Calculations on Lu3Th7Pt7Au3Pb7Sn3 (R3m) with r2SCAN+rVV10 yield a calculated lowest direct bandgap of 0.12 eV. Calculations on Ni4GeO6 (Pmma, No. 51) with r2SCAN+U yield a calculated band gap of 1.57 eV. Calculations on CuYBaS3 (Cmcm, No. 63) with r²SCAN yield a hydrogenic donor binding energy of 58.2 meV, an effective Bohr radius of a hydrogenic donor of 8.9 Å and an ε_static (point-charge screening) of 14.1. With r2SCAN+rVV10, we obtain for Cs2Hf2CP2 (I4/mmm) a magnetization M of 0.00 Bohr magnetons per atom. Calculations on Ti3PtCuAl10 (P4/mmm) with r²SCAN yield an average volume per atom of 15.6 Å3/atom. Calculations on TiSr2GeO6 (P4/mmm, No. 123) with r²SCAN yield an average volume per atom of 11.4 Å3/atom. With RPBE, we obtain for ScGe2VSe6(111) surface (Fdd2, No. 43) (remark: relaxed again to an a axis 11% longer than its try's) a H adsorption energy (RPBE) of 0.03 eV, an adsorption energy of OH calculated with the RPBE functional of -0.05 eV and a RPBE adsorption energy difference ΔE_H − ΔE_OH of 0.08 eV. Calculations on zinc hydroxyfluoride (P212121, No. 19) with HSE yield a calculated band gap of 5.06 eV. Experimentally, Zn(OH)F (Pna21) has an optical gap of 3.25 eV (298 K, indirect transition assumed in Tauc analysis, UV-Vis Tauc plot). Calculations on ordered Sr0.5Ca0.5NiBN (Pmma, No. 51) with r2SCAN+rVV10 yield a formation energy of -0.92 eV per atom. With r²SCAN, we obtain for the (001) surface of Ni6IrZn3Ga2 (P1) (remark: on the NiIrZn2 side of (001), next to Ir) a dissociative adsorption barrier of gas-phase CH4 (r2SCAN) of 0.49 eV, a r2SCAN CH4* dissociation barrier of 0.56 eV and a r2SCAN TS energy for CH4 dissociation relative to the gas-phase molecule and clean surface of 0.49 eV. Calculations on manganese(II) phosphate(10-2) surface (P21/c, No. 14) with r2SCAN+U yield a surface energy γ of 0.58 J/m2. With r²SCAN, we obtain for Sn3CrGe3Te7(01-12) surface (R3, No. 146) (slab: large) an energy of hydrogen adsorption with the regularized-restored SCAN (r²SCAN) functional of 0.13 eV. Calculations on Zr3Hf4PdO16 (P1, No. 1) with HSE yield a calculated band-gap energy (incl. SOC) of 3.23 eV. Calculations on ordered Hf0.5Ti0.5O2 (P21/c, No. 14) with r²SCAN yield a formation energy of -3.52 eV per atom. Experiment gives HfTiO4 (orthorhombic alpha-PbO2 type, disordered, Pbcn) a formation enthalpy of -2034 kJ/mol, or -3.513 eV/atom (powder, 298 K, oxide-melt solution calorimetry with tabulated oxide enthalpies). Calculations on InCo2Zr2 (P4/mbm, No. 127) with r²SCAN yield a max. atomic moment of 1.40 Bohr magnetons, a magnetic polarization J of 0.00 T, an absolute value of the spin polarization at EF of 0.00 % and an E(lowest non-FM order) − E(FM) of -32 meV per magnetic atom. Calculations on NbCu6O8(100) surface (I422, No. 97) with r²SCAN yield an energy of fluorine adsorption with the regularized-restored SCAN (r²SCAN) functional of -0.21 eV. Calculations on CaLa2O2 (I4/mmm) with r²SCAN yield a bulk modulus B0 of 28 GPa. Calculations on MoHfC2 (P63/mmc, No. 194) with r²SCAN yield a shear modulus of elasticity of 210 GPa and a Young's modulus (Y) of 512 GPa. With r2SCAN+rVV10, we obtain for Sn2MgCa2Li2Te6 (R3m, No. 160) a shear modulus of elasticity of 25 GPa and a Young's modulus (Y) of 62 GPa. Calculations on ordered Ge0.5Si0.5 (P21, No. 4) with r²SCAN yield a formation energy of 0.01 eV per atom. With HSEsol, we obtain for CuAg31S16 (Amm2, No. 38) a calculated band gap of 1.93 eV. With HSE, we obtain for LaReBeB3 (Pbam) a calculated lowest direct bandgap of 0.34 eV. Calculations on BaCa(O2)2 (C2/m) with HSE yield a calculated band gap of 4.08 eV. With r²SCAN, we obtain for Cu4HfSi2 (P42/mnm, No. 136) a density of 8.74 g/cc, a formation energy ΔEcp relative to the most competing phases of -14 meV atom⁻¹, an E_coh of 4.80 eV per atom and a total density of states (TDOS) at EF of 0.32 per eV per atom. With r²SCAN, we obtain for Cu7Si2 (Cmcm, No. 63) a magnetization M of 0.00 Bohr magnetons per atom. With r²SCAN, we obtain for Ga2InSc2 (P4/mbm, No. 127) a density of 5.77 g/cc, a formation energy ΔEcp relative to the most competing phases of -31 meV atom⁻¹, an E_coh of 3.87 eV per atom and a total density of states (TDOS) at EF of 0.55 per eV per atom. Calculations on InZnGeN3 (P21, No. 4) with r²SCAN yield a formation energy of -0.22 eV per atom. With r²SCAN, we obtain for Gd2NH3 (I-42d, No. 122) a density of 6.86 g/cc, a formation energy ΔEcp relative to the most competing phases of 44 meV atom⁻¹ and an E_coh of 4.31 eV per atom. With r2SCAN+U, scaled to measurement, we obtain for Sr-åkermanite (Sr2MgSi2O7) (P-421m) a r2SCAN+U-derived photon energy of Mn(II) emission of 2.35 eV. With r²SCAN, we obtain for Pd7Al12 (Cm) an average volume per atom of 16.4 Å3/atom. Calculations on Cu7PbCa7SrF32 (P2, No. 3) with r2SCAN+U yield a formation energy of -3.10 eV per atom. Calculations on Rb2Ge2Se5 (I-42m) with r2SCAN+rVV10 yield a bulk modulus B0 of 15 GPa.